DFT results

We ran GGA-PBEsol on Fe3SnGe2 (space group P-6m2) (spins alternating (0001) planes) and found that its volume is 15.1 Å³ per atom. We ran SevenNet-0 (machine-learned potential) on LuLaO3 (space group P3m1) and found that its volume is 14.8 Å³ per atom. We ran GGA-PBEsol on TiOTe (space group P3m1) and found that its volume is 18.5 Å³ per atom. When AlGaSc4As6 (space group P3m1) is calculated with GGA-PBEsol, the volume is 26.1 Å³ per atom. When AlGa5N6 (space group R3) is calculated with r2SCAN meta-GGA, the volume is 11.2 Å³ per atom. When NbW (space group R-3m) is calculated with DFT-LDA, the volume is 16.7 Å³ per atom. We ran GGA-PBEsol on ZrOTe (space group I-4m2) and found that its volume is 21.5 Å³ per atom. We ran AM05 on Al2GaAsSb2 (space group P3m1) and found that its volume is 27.1 Å³ per atom. When Sn2BiKO6 (space group P4/mmm) is calculated with GGA-PBEsol, the volume is 13.2 Å³ per atom. We ran GGA-PBE on PdSb (space group F-43m) and found that its volume is 27.1 Å³ per atom. Experiment gives PdSb (P63/mmc) a volume of 20.10 Å³/atom (diffraction). We ran GGA-PBE on NiAs-type TiSb and found that its volume is 22.1 Å³ per atom. As measured, it has a volume of 22.91 Å³/atom (diffraction). When PNbS4 (space group I-4) (+1% biaxial strain in the (001) plane) is calculated with r2SCAN meta-GGA, the volume is 26.1 Å³ per atom.